DFT results

Experiment gives CuNb3O8 (P21/c) a volume of 11.67 Å³/atom (diffraction). Within DFT-PBEsol, CuNb3O8 (space group P21/c) is found to have a volume per atom of 11.4 Å^3/atom. Within rev-vdW-DF2, blue gold (AuIn₂) is found to have a bulk modulus B0 of 58 GPa. A15 V₃Ga was studied in revPBE+D3, where its total magnetic moment per atom equals 0.13 μB/atom. Experiment gives Fe2Mo3O8 (P63mc) a volume of 11.16 Å³/atom (diffraction). Fe₂Mo₃O₈ (space group P6₃mc) was studied in DFT (LDA), where its volume per atom equals 10.4 Å^3/atom. Experiment gives CrCl3 (R-3) an ordered moment of 2.86 μB (for Cr, at 5.5 K, by neutron diffraction, on a single crystal). Within r²SCAN+U+rVV10, CrCl₃ (space group C2/m) is found to have a spin contribution to the Cr magnetic moment of 2.74 μB. Within HSEsol, BeI2 (space group I41/acd) is found to have a calculated VBM–CBM gap of 5.01 eV. Rb₅Li₆B₁₁O₂₂ (space group C2) was studied in r²SCANh, where its calculated direct gap Eg^dir equals 6.00 eV. CaZn2 (space group Imma) was studied in DFT (LDA), where its bulk modulus B0 equals 59 GPa. Within DFT-HSE06, B1 BaTe is found to have a calculated direct gap Eg^dir of 2.74 eV. Experiment gives Sb2Se3 (Pnma) a formation enthalpy of -30.5 kcal/mol (298 K, high-temperature calorimetry). Within OFR2, orthorhombic Sb₂Se₃ is found to have a formation energy from the elements of -0.26 eV per atom. Experiment gives Na2WO4 (Fd-3m) a = 9.13 Å (298 K, time-of-flight neutron powder diffraction). cubic Na₂WO₄ was studied in r²SCANh, where its length of lattice vector a equals 9.073 Å. When FeB (Pnma) is measured, the Young's modulus is 343 GPa (298 K) and the Poisson's ratio is 0.15. β-FeB (space group Pnma) was studied in BEEF-vdW, where its shear modulus (isotropic average) equals 155 GPa, its Young's modulus of a randomly oriented polycrystal equals 386 GPa, its polycrystalline Poisson's ratio ν equals 0.244, its c11 equals 392 GPa, its c12 equals 177 GPa and its c13 equals 155 GPa. In the lab, Ga2O3 (C2/m) shows a band gap of 4.9 eV (monoclinic). monoclinic Ga₂O₃ was studied in PBE+D3, where its calculated VBM–CBM gap equals 2.15 eV. As measured, YAu2 (I4/mmm) has a = 3.691, c = 8.959 Å (MoSi2 type). Within DFT-PBEsol, YAu₂ (space group I4/mmm) is found to have a length of lattice vector a of 3.682 Å and a lattice constant c of 8.941 Å. In experiments on TaCo2 (Fd-3m), the volume is 12.59 Å³/atom (diffraction). C15 TaCo₂ was studied in revTPSS, where its volume per atom equals 12.2 Å^3/atom. Within r²SCAN+rVV10, B19 TiPd (remark: in its own antiferromagnetic order) is found to have a total magnetic moment per atom of 0.00 μB/atom. Within r²SCAN+rVV10, chalcopyrite-type ZnSiP₂ is found to have a shear modulus (isotropic average) of 59.8 GPa, a Young's modulus of a randomly oriented polycrystal of 149 GPa, a polycrystalline Poisson's ratio ν of 0.242, a c11 of 151 GPa, a c12 of 65.1 GPa and a c13 of 70.6 GPa. Experiment gives ZrCl4 (P2/c) a volume of 27.82 Å³/atom (diffraction). Within DFT-HSE06, ZrCl₄ (space group P2/c) is found to have a volume per atom of 35.1 Å^3/atom. In the lab, ZnGeP2 (I-42d) shows a = 5.465, c = 10.771 Å (chalcopyrite). Within HSEsol, chalcopyrite ZnGeP₂ is found to have a length of lattice vector a of 5.424 Å and a lattice constant c of 10.655 Å. Experiment gives Al2O3 (R-3c) a formation enthalpy of -1675.7 kJ/mol (α). Within DFT-PBEsol, α-Al₂O₃ (space group R3̄c) is found to have a formation energy from the elements of -3.11 eV per atom. Within PBE0, orthorhombic Bi₂S₃ is found to have an ω_max(Γ) with LO-TO splitting of 318 cm⁻¹. Measurements on BiTeI (P3m1) find an electronic permittivity of 19 (in the basal plane). Within DFT-HSE06, BiTeI (space group P3m1) (using the r2SCAN-rVV10 relaxed structure) (remark: on the structure from r²SCAN+rVV10) is found to have a high-frequency dielectric constant of 10.2. Measurements on Tc (P63/mmc) find a volume of 14.30 Å³/atom (diffraction). hexagonal close-packed Tc was studied in rVV10, where its volume per atom equals 14.8 Å^3/atom. Measurements on K2Se (Fm-3m) find a = 7.692 Å (antifluorite). antifluorite K₂Se (space group Fm3̄m) was studied in DFT-PBE, where its length of lattice vector a equals 7.743 Å. Experimentally, CoPt3 (Pm-3m) has an ordered moment of 1.64 μB (Cu3Au type, for Co, atomically ordered) and an ordered moment of 0.26 μB (L1_2 ordered, for Pt, bulk, chemically ordered, polarized neutron scattering). L12-ordered CoPt₃ was studied in r²SCAN+D4, where its spin contribution to the Co magnetic moment equals 2.29 μB and its spin contribution to the Pt magnetic moment equals 0.30 μB. Measurements on LuNi (Pnma) find a formation enthalpy of -94.59 kJ/mol (powder, high-temperature direct synthesis calorimetry). Within DFT-r2SCAN, LuNi (space group Pnma) is found to have a formation energy from the elements of -0.45 eV per atom. Measurements on Dy4GaSbS9 (Aea2) find a volume of 21.73 Å³/atom (293 K, diffraction). Dy4GaSbS9 (space group Aea2) was studied in BLYP, where its volume per atom equals 23.9 Å^3/atom. In experiments on TeO2 (P41212), the electronic permittivity is 5.38 (alpha, tetragonal paratellurite, single crystal, along c, 300 K, FT-IR reflectance). α-TeO₂ was studied in DFT-PBEsol, where its high-frequency dielectric constant equals 6.03. α-As2Te3 (space group C2/m) was studied in DFT (LDA), where its c33 equals 58.8 GPa, its c44 equals 51.4 GPa and its c66 equals 20.8 GPa. Experimentally, Cu3VS4 (P-43m) has a volume of 19.59 Å³/atom (diffraction). Within BLYP, sulvanite Cu₃VS₄ is found to have a volume per atom of 21.7 Å^3/atom. Measurements on BaO2 (I4/mmm) find a formation enthalpy of -634.3 kJ/mol (single crystal, 298 K). tetragonal BaO₂ (space group I4/mmm) was studied in DFT (LDA), where its formation energy from the elements equals -2.25 eV per atom. In the lab, HfRh3 (Pm-3m) shows a Debye temperature of 400 K (Cu3Au type, calorimetric, annealed 3 h at 1700 °C, low-temperature specific heat). Cu3Au-type HfRh₃ was studied in vdW-DF3-opt2, where its P-wave velocity equals 5.46 km/s, its S-wave velocity VS equals 3.02 km/s and its Debye temperature θD equals 403 K.